| crystal | space group | case | functional | remark | result | experiment |
|---|---|---|---|---|---|---|
| In2SSe2 | Imm2 | - | HSE06 | - | V/N 29 A^3/atom | - |
| tetragonal Cd₂SnSiAs₄ | I4̄2m | +3.6% axial strain along [100] at fixed cross-section | MACE-MPA-0 (machine-learned potential) | without LO-TO splitting | top zone-centre optical mode 304 cm^-1 | - |
| tetragonal HfZr₄ | I4/m | - | HSEsol | - | computed bandgap energy 0.0 eV | - |
| In2SnF4 | I4/mmm | - | vdW-DF-cx | - | lowest optical phonon frequency at Γ (imaginary shown as negative) 55.53 cm^-1 | - |
| trigonal YCuS₂ | P3m1 | - | M11 | - | computed direct band gap 8.052 eV | - |
| monoclinic Cd₃HgZn₂Te₆ | Cm | (100) in-plane biaxial strain of +2% | PBEsol | without LO-TO splitting | top zone-centre optical mode 172 cm^-1 | - |
| MnFe2ZnN | P4/mmm | +2% biaxial strain in the (110) plane | PBEsol | - | DOS near EF (about ±0.2 eV) 0.831 states/eV per atom; spin polarization near the Fermi level -13.39 %; maximum site-projected spin moment 1.490 μB; strain energy per atom 10.08 meV/atom; avg. in-plane stress (+ = tension) 7.947 GPa | - |
| cubic Cs₂RbPF₆ | Fm3̄m | constrained to the Cs₂RbAsF₆ lattice | PBEsol | - | lowest optical phonon frequency at Γ (imaginary shown as negative) -165.7 cm^-1; ε∞ (isotropic average) 2.530; polarization-averaged long-wavelength refractive index 1.591; ne − no 0.000 | - |
| triclinic AuSCl | P1̄ | - | r²SCAN+D3(BJ) | - | a 5.262 Å; b lattice parameter 5.430 Å; length of lattice vector c 5.718 Å; calculated density 6.175 g/cm^3; average nearest-neighbor distance 2.239 Å | - |
| HfPt4 | I4/m | - | AM05 | doubtful: it includes the strain energy of another functional's geometry | formation enthalpy -0.7 eV atom⁻¹ | - |
| NiAs-type titanium(II) sulfide | - | applied [112̄0]–[11̄00] shear of +1.5% | r²SCAN | - | average nearest-neighbor distance 2.472 Å; minimum first-shell distance around S 2.472 Å; longest S–neighbour distance in the first coordination sphere 2.481 Å | - |
| cubic Ca₂AgSn | Fm3̄m | - | PET-OMAD-S (machine-learned potential) | - | GH 15.42 GPa; aggregate Young's modulus Y (VRH) 41.12 GPa; elastic stiffness c11 46.53 GPa; elastic stiffness c12 38.38 GPa; elastic stiffness c44 34.29 GPa; Poisson's ratio from the Hill-averaged bulk and shear moduli 0.333 | - |
| PtSb2 | Fm-3m | - | r²SCAN | - | V/N 24 A^3/atom | PtSb2 (Pa-3): volume 22.28 Å³/atom (diffraction) |
| trigonal CaMgVI₆ | P312 | (0001) in-plane biaxial strain of +2% | r²SCANh | - | net magnetization 0.3 μB per atom | - |
| In3AlS6 | Cm | +3.6% shear strain between [100] and [010] | r²SCAN+D3(BJ) | doubtful: the cells may differ in a second way, such as a distortion that only some of them made, so their differences needn't come from the stated change | strain energy per atom 1.469 meV/atom; shearing stress 0.976 GPa | - |
| orthorhombic aluminum tetraoxycarbide | Cmc2₁ | - | PBEsol | without LO-TO splitting | top zone-centre optical mode 892 cm^-1 | - |
| orthorhombic MnFe₂Al₃ | Cmmm | - | PBEsol+SOC | - | DOS near EF (about ±0.4 eV) 0.707 states/eV per atom; maximum site-projected spin moment 2.516 μB; maximum absolute local orbital moment 0.054 μB | - |
| monoclinic BaOCl | C2/m | - | r²SCAN+D3(BJ) | - | formation enthalpy -2.5 eV atom⁻¹ | - |
| NbTi2InB | P4/mmm | - | PBEsol | - | resistivity ρ at 300 K 84 micro-ohm cm | - |
| trigonal HgZn₃STe₃ | P3m1 | (101̄0) in-plane biaxial strain of +2.4% | MACE-MPA-0 (machine-learned potential) | without LO-TO splitting | top zone-centre optical mode 259 cm^-1 | - |
| LaHfC | Pmmn | - | HSE12s | - | DOS near EF (about ±0.2 eV) 0.754 states/eV per atom | - |
| tetragonal antimony | P4/mmm | - | WC | - | DOS near EF (about ±0.4 eV) 0.480 states/eV per atom | - |
| monoclinic SrMgO₄ | C2 | - | HSE06 | - | computed bandgap energy 4.9 eV | - |
| Cd3Sn2SeTe4 | I4mm | - | optB88-vdW | - | DOS near EF (about ±0.2 eV) 0.208 states/eV per atom | - |